Crystal & Space group & Case & Functional & Volume [Å³/atom] & experiment \\
\hline
HfWC2 & R-3m & - & DFT-r2SCAN & 11 & - \\
ZnSiAs2 & R3m & - & DFT-PBEsol & 22 & - \\
K2SeBr6 & Fm-3m & uniaxial strain ε = +1% along [110] & DFT-r2SCAN & 32 & unstrained K2SeBr6 (Fm-3m): volume = 30.91 Å³/atom (diffraction) \\
HfZr3O8 & Pmm2 & uniaxial strain ε = +2% along [001] & DFT-r2SCAN & 11 & - \\
TiHfN & Cmmm & - & DFT-PBEsol & 14 & - \\
α-Ti & - & biaxial ε∥ = +0.5%, (0001) plane & MEAM (force field) & 17 & unstrained Ti (P63/mmc): volume = 17.66 Å³/atom (diffraction) \\
WO2Cl & P4/mmm & biaxial ε∥ = +0.8%, (001) plane & PET-OMat-S (machine-learned potential) & 19 & - \\
Y4AsO4Cl & P2/m & - & DFT-r2SCAN & 17 & - \\
ScMg & R-3m & - & DFT-PBE & 24 & - \\
CsCl-type RuSi & - & - & DFT-PBE & 13 & - \\
TaTi2VO8 & Cm & - & DFT-r2SCAN & 12 & - \\
GaAlO3 & Cm & -3% biaxial strain in the (001) plane & DFT-PBE & 10 & - \\